Na2PdO2 (Cmc21); GGA-PBEsol (remark: doubtful); hole effective mass (harmonic mean over directions) 2.683 m₀
Cr3Si (Pm-3n), -3% biaxial strain in the (111) plane; OFR2; volume per atom 10.7 Å³/atom [experimental value: unstrained Cr3Si (Pm-3n): volume 11.81 Å³/atom (diffraction)]
HfNiBi (F-43m); HSE; calculated bandgap 0.00 eV
perovskite Ti3AlC; HSE; ΔHf -0.69 eV atom⁻¹
CaPd2Zn2 (Fmmm); HSE; volume per atom 19.1 Å³/atom
ordered CuIn0.5Ga0.5S2 (I-4), +1.5% uniaxial strain along [110]; HSE; calculated bandgap 1.68 eV
Zr2VZn (P4/mmm); r²SCAN; calculated bandgap 0.00 eV
ordered In0.5Al0.5P (P-4m2), +3% biaxial strain in the (001) plane; vdW-DF2; calculated bandgap 0.94 eV [experimental value: In0.5Al0.5P (alloy, F-43m): smallest direct gap 2.61 eV (film, 6e+17 carriers per cm³, p-type cladding layer in laser structure, photoreflectance)]
Pt4S7Te (R3m); GGA-PBEsol; Voigt–Reuss–Hill shear modulus 25.07 GPa; VRH Young's modulus 64.82 GPa; C11 87.80 GPa; C12 33.25 GPa; C13 31.97 GPa
ordered Ti0.5Zr0.5SnP (P4mm); r²SCAN; crystal density 6.076 g/cm3; mean nearest-neighbour (NN) spacing 2.630 Å; lattice constant a 3.840 Å; unit cell dimension c 8.125 Å; mean P-site bond distance (CN = 5) 2.738 Å
ordered Hf0.25Zr0.5Ti0.25O2 (Imm2); GGA-PBEsol; volume per atom 12.0 Å³/atom
MgCdZnO3 (P-3m1); r2SCAN+D4; total (electronic + ionic) dielectric constant 16.9
Zr2AuB2 (Cmmm); GGA-PBEsol; ΔHf -0.82 eV atom⁻¹
CsInCl2 (C2/c), on the lattice of CsInBr2; r²SCAN (remark: without LO-TO splitting); ω_max(Γ) 165 cm⁻¹
fluorite-type CoSi2 (Fm-3m); r²SCAN; volume per atom 12.5 Å³/atom [experimental value: volume 12.87 Å³/atom (diffraction)]
YLuTi2N2O4 (C2); TM; average electron effective mass 0.78 m₀
Mg2HfZrN4 (P2/m); GGA-PBEsol; vt (polycrystal) 4.415 km s⁻¹; Debye temperature ΘD from the average sound velocity 648.9 K
PtTiNb2S8 (P3m1), +1.2% biaxial strain in the (0001) plane; GFN1-xTB (tight binding) (remark: doubtful: it relaxed to a cell whose proportions differ from the given one's by over 8%); DOS within ~0.4 eV of EF 1.053 states/eV per atom; strain energy 1.578 meV/atom; avg. in-plane stress (+ = tension) 1.134 GPa
MnCu4In (F-43m), +3% uniaxial strain along [110], other dimensions held; DFT-LDA; calculated bandgap 0.00 eV
ordered In0.2Al0.8P0.8As0.2 (R3m); BEEF-vdW; hole effective mass (harmonic mean over directions) 0.354 m₀
BeHgZn2S4 (R3m); r²SCAN; calculated minimum direct band gap 1.418 eV
Sr2AuP (Fm-3m); PET-OMat-S (machine-learned potential); volume per atom 27.1 Å³/atom
sphalerite (ZnS), -0.8% biaxial strain in the (110) plane; r²SCAN; calculated bandgap 2.71 eV [experimental value: unstrained ZnS (zincblende, F-43m): band gap 3.85 eV (19 K, measured value quoted from literature)]
TaOsP (P-62m); GGA-PBEsol; lowest optical-branch frequency at the BZ center (negative for an imaginary mode) 79.97 cm⁻¹
Ba2N2Te (C2/m); HISS (remark: without LO-TO splitting); ω_max(Γ) 1660 cm⁻¹
BaHBrCl (Pm); r²SCAN; ΔHf -2.09 eV atom⁻¹
Pb2MgSnTe4 (R-3m); HSE; volume per atom 31.9 Å³/atom
Nb3WO8 (Pm-3m), +2.4% uniaxial strain along [111]; HSE; volume per atom 10.0 Å³/atom
SiCl4 (C2/c), at 3 GPa; PET-MAD-S 1.6+D3(BJ) (machine-learned potential); volume per atom 22.7 Å³/atom
MnCu2Al (Fm-3m), on the lattice of MnNi2Al; GGA-PBEsol; DOS within ~0.2 eV of EF 0.353 states/eV per atom; average band velocity magnitude at EF 6.997 10⁵ m/s; spin polarization near EF -5.51 %; highest spin moment of any atom 3.169 μ_B [experimental value: unstrained MnCu2Al (Heusler, Fm-3m): ordered moment 4 μB (for Mn)]
NiIr7 (Fm-3m); r²SCAN; crystal density 20.97 g/cm3; mean nearest-neighbour (NN) spacing 2.699 Å; lattice constant a 7.633 Å; mean Ni-site bond distance (CN = 12) 2.699 Å
AcF2I (P-3m1), -2.4% uniaxial strain along [1-100]; r2SCAN+D3(BJ); strain energy 4.040 meV/atom; longitudinal stress in uniaxial tension (+) or compression (−) -2.276 GPa